## vanadium(III) chloride (space group R$\bar{3}$)
DFT (r2SCAN) results
mean atomic volume: 24.9 Å³ per atom
experiment: volume = 22.62 Å³/atom (diffraction)

## Li4Fe3VO8 (space group R-3m)
r2SCAN+U results
mean atomic volume: 9.1 Å³ per atom

## platinum dioxide (space group P2$_{1}$/c)
r2SCAN+rVV10 results
mean atomic volume: 10.1 Å³ per atom

## LiBaSb (space group P63/mmc)
HSEsol results
mean atomic volume: 30.9 Å³ per atom
experiment: volume = 31.22 Å³/atom (293 K, diffraction)

## Fe3 Li4 Ni1 O8 (space group Cm)
DFT (r2SCAN) results
mean atomic volume: 10.7 Å³ per atom

## LiNi2FeO4 (space group P4122)
r2SCAN+U results
mean atomic volume: 9.1 Å³ per atom

## Os1 Pt2 Ti1 (space group P4/mmm)
DFT (r2SCAN) results
mean atomic volume: 14.7 Å³ per atom

## O6 Pb1 Pd2 (space group P$\bar{3}$1m)
r2SCAN+rVV10 results
mean atomic volume: 12.5 Å³ per atom

## D024 ZrPd$_{3}$
DFT (r2SCAN) results
mean atomic volume: 16.0 Å³ per atom
experiment: volume = 15.74 Å³/atom (diffraction)

## Ge1 K1 Mn1 (space group P4/nmm)
DFT (r2SCAN) results
mean atomic volume: 26.3 Å³ per atom

## F1 Lu1 O5 Zr2 (space group Imm2)
r2SCANh results
mean atomic volume: 11.5 Å³ per atom

## Fe3 Na7 O10 (space group C2/m)
r2SCAN+U results
mean atomic volume: 10.8 Å³ per atom

## Na2SnF6 (space group C2/m), no spin
r2SCAN+U results
mean atomic volume: 19.0 Å³ per atom

## Cl2 Hf1 O4 Y2 (space group I4/mmm)
r2SCAN+D4 results
mean atomic volume: 15.3 Å³ per atom

## As2 Ba1 Li2 (space group I4/mmm)
r2SCAN+rVV10 results
mean atomic volume: 21.7 Å³ per atom

## Be2 H7 La1 (space group Cm)
DFT-PBEsol results
mean atomic volume: 8.3 Å³ per atom